r2SCAN run on Zr5N2(001) surface (space group C2/c) finished: surface energy = 2.2 J/m²
r2SCAN run on LiPd7As2 (space group I4/mmm) finished: net moment = 0.0 μB per atom
r2SCAN run on YIr3Ga2(20-21) surface (space group P6/mmm) (remark: on (20−21), O next to Y, H to Ir and Y) finished: barrier to splitting adsorbed H2O in r2SCAN = 0.28 eV, energy of H2O's fragments side by side in r2SCAN = -1.89 eV, transition-state energy for splitting H2O in r2SCAN = -0.88 eV
r2SCAN+rVV10 run on Sb3Se4(01-15) surface (space group R-3m) finished: ionization potential = 5.0 eV
derived from HSE06, and from the study of self-trapping (r2SCAN, with the carrier's self-interaction removed), with any spin-orbit correction run on LuYO2(O2) (space group Cm) finished: calculated band gap, with any spin-orbit shift, less the depth of the self-trapped hole's level = 3.95 eV
r2SCAN run on GdYFe2O6 (space group Pmc21) finished: energy of formation = -2.8 eV per atom
r2SCAN run on LuAlO3(121) surface (space group Pnma) finished: ionization potential = 6.6 eV
the study of doping limits (r2SCAN, against HSE06's band edges) run on AgAlSnS4 (space group I-4) finished: n-type doping limit below the conduction-band bottom = 0.66 eV, p-type doping limit above the valence-band top = 0.94 eV
r2SCAN, against HSE06's band edges run on Ta3O6N (space group Cm), Mo incorporated on the Ta sublattice (MoTa) finished: defect's donor level, below the conduction-band bottom = 1.14 eV, defect's acceptor level, above the valence-band top = 2.65 eV, defect's deepest level, from the nearer band edge = 1.14 eV
r2SCAN+U run on cuprite (Cu2O) finished: volume = 13 Å³ per atom [experimental value: volume = 12.96 Å³/atom (diffraction)]
HSE06 run on LiHg2AlTe4 (space group Pmn21) finished: calculated band gap = 1.6 eV
r2SCAN run on Zr5RuSb3 (space group P63/mcm), (10-10) surface finished: work function = 3.9 eV
r2SCAN+U run on SrPbTi2O6 (space group Amm2) finished: density = 6.53 g/cm³, energy above competing phases = 6 meV/atom
r2SCAN+rVV10 run on LuCoSn (space group Pnma) finished: largest atomic moment = 1.46 μB, magnetisation = 0.00 T, size of the spin polarisation at Fermi level = 0.00 %, lead of parallel spins over the best other order = -64 meV per magnetic atom
G0W0 from r2SCAN (with r2SCAN's spin-orbit coupling added) run on SrAu2O4 (space group I41/a) finished: calculated least direct gap by G0W0 with spin-orbit coupling = 3.21 eV, calculated excess of the least direct gap over the band gap by G0W0 with spin-orbit coupling = 0.00 eV
r2SCAN+rVV10 run on 1T-GeTe2 (space group P-3m1) finished: energy of formation = 0.1 eV per atom
r2SCAN run on TbCl2F (space group C2/c) finished: density-of-states mass of the electrons = 3.25 mₑ, density-of-states mass of the holes = 5.60 mₑ, electrons' least distance to the next band, among the states near their edge = 0.06 eV, electron mass in the lightest direction = 1.22 mₑ, electron mass in the heaviest direction = 3.98 mₑ, distance from the electrons' edge to the other spin's = 0.00 eV
r2SCAN+U run on Lu24Cu7MnO48 (space group P-1) finished: calculated band gap = 0.6 eV
r2SCAN+rVV10 run on Cd3Zn2Se4S (space group Imm2) finished: shear modulus = 20 GPa, Young's modulus = 53 GPa
HSE06 run on inverse spinel Zn2SnO4 (space group P4322) finished: calculated band gap = 3.3 eV
HSE06 run on TmAuW2O8 (space group P2/c) finished: density = 8.99 g/cm³, energy above competing phases = 148 meV/atom
r2SCAN run on Ni3Pd2 (space group R-3m) finished: mean energy of a set of vacancies = 1.27 eV
r2SCAN run on tetragonal SmVO4 (space group I41/amd) finished: volume = 14 Å³ per atom [experimental value: volume = 13.89 Å³/atom (diffraction)]
HSE06 run on Pb3O4 (space group P42/mbc) finished: calculated least direct gap = 2.18 eV, calculated band gap with spin-orbit coupling = 2.04 eV [experimental value: band gap = 2.1 eV (diffuse reflectance spectroscopy)]
r2SCANh run on LuVO3 (space group Pnma) finished: volume = 11 Å³ per atom
r2SCAN+U run on NiTiTeO6(210) surface (space group P42nm) (remark: may be polar) finished: surface energy = 1.4 J/m²
r2SCAN0 run on BaMg2(PO4)2 (space group P-3) finished: calculated band gap = 7.7 eV
r2SCAN run on G-phase Hf6Ni16Si7 finished: calculated band gap = 0.0 eV
the study of doping limits (r2SCAN+rVV10, against HSE06's band edges) run on Rb2PtC2 (space group P-3m1) finished: n-type doping limit below the conduction-band bottom = -0.84 eV, p-type doping limit above the valence-band top = 0.50 eV, higher doping limit = 0.50 eV
r2SCAN run on Ti5SiSb2 (space group I4/mcm) finished: volume = 17 Å³ per atom
the study of doping limits (r2SCAN, against HSE06's band edges) run on Ca8Al8O19 (space group Cm) finished: n-type doping limit below the conduction-band bottom = 0.90 eV, p-type doping limit above the valence-band top = 2.29 eV
HSE06+D3 run on Cd4TeS3 (space group R3m) finished: calculated band gap = 0.7 eV